crystal, space group, system, theory, remark, result, measured
Al1 As1 In1 Sb1, P4/mmm, -, OFR2, -, atomic volume 23 A^3/atom, -
Mg1 O6 Sb2, P-31m, -, r²SCAN, -, heat of formation -2.0 eV per atom, "Mg1 O6 Sb2 (bystromite (tetragonal), P42/mnm): formation enthalpy -1743 kJ/mol (powder, 298.15 K, high-temperature oxide melt solution calorimetry)"
Au2 Cl1 F3, C2, -, r2SCAN+D3(BJ), -, atomic volume 17 A^3/atom, -
Al2 Cu2 Hf2 Ir1 Pt1, Fmm2, -, r²SCAN, -, heat of formation -0.7 eV per atom, -
Ag1 Al1 U1, P63/mmc, -, PBEsol+SOC, -, net magnetic moment μ 0.8 μB per atom, -
Ga1 Hg1 Mn2, P4/mmm, -, MS-B86bl, doubtful: it includes the strain energy of another functional's geometry, heat of formation 0.0 eV per atom, -
AlGa, R-3m, -, r²SCAN, -, unit-cell parameter a 2.930 Å; density ρ 4.848 g/cm3; average nearest-neighbor distance ⟨d_NN⟩ 2.797 Å; min. Ga–1NN distance 2.797 Å; longest Ga–X distance (X = first-shell neighbor) 2.930 Å, -
orthorhombic Sb2S3, -, biaxially strained by +0.75% in the (100) plane, rev-vdW-DF2, -, harmonic mean of the directional hole effective masses 0.793 mₑ; elastic strain energy 0.701 meV/atom; average in-plane stress (tensile positive) 0.637 GPa, -
epsilon-TeI4, -, biaxially strained by -2.4% in the (001) plane, r2SCAN+D3(BJ), -, elastic strain energy 3.786 meV/atom; average in-plane stress (tensile positive) -0.629 GPa, -
LaNiAs, P63/mmc, on the lattice of LaNiSb, GGA-PBEsol, -, average nearest-neighbor distance ⟨d_NN⟩ 2.771 Å; ⟨d⟩ from the As site to its 3 NNs 2.522 Å, -
Ge6 Pt7 Zr4, Im-3m, at 10 GPa, GGA-PBEsol, -, atomic volume 16 A^3/atom, -
Cr3 V2, I4/mmm, -, LAK, -, theoretical band gap E_g 0.0 eV, -
CrVMoN3, P3m1, -, SevenNet-0 (machine-learned potential), -, heat of formation -0.6 eV per atom, -
Ga6PAs2Sb3, P1, -, PET-MAD-S 1.6 (machine-learned potential), -, lowest Γ-point phonon frequency excluding acoustic modes (imaginary reported as negative) 48.26 cm^-1, -
Au1 Ba2 In4 Ir1, Amm2, -, r²SCAN, -, DOS near E_F (about ±0.2 eV) 0.496 states/eV per atom, -
Ag6PNbS8, P-4m2, -, GGA-PBEsol, -, heat of formation -0.3 eV per atom, -
Ag2 Cu1 Li3, Amm2, biaxially strained by -1% in the (001) plane, GGA-PBEsol, -, atomic volume 15 A^3/atom, -
C29H23OP, Cc, at 1 GPa, HSE06+D3(BJ), -, theoretical band gap E_g 4.5 eV, -
Ba3 Ni1 O4, R-3c, biaxially strained by +1% in the (0001) plane, rigid-ion Morse (force field), -, atomic volume 19 A^3/atom, -
C5 Hf1 Si3 Ta1, Cm, -, r²SCAN, -, DOS near E_F (about ±0.2 eV) 0.174 states/eV per atom, -
Li1 Na1 S4 Ta2, P-3m1, -, r2SCAN+D3(BJ), without LO-TO splitting, maximum zone-center phonon frequency (no LO-TO splitting) 447 cm^-1, -
Co5 Ru4, I4/mmm, -, rSCAN, -, net magnetic moment μ 1.3 μB per atom, -
Ir3Sn7, Im-3m, -, r²SCAN, -, atomic volume 21 A^3/atom, volume 20.45 Å³/atom (diffraction)
Cu3 Fe1 Pd3 Pt1, Pmm2, -, r²SCAN, -, atomic volume 14 A^3/atom, -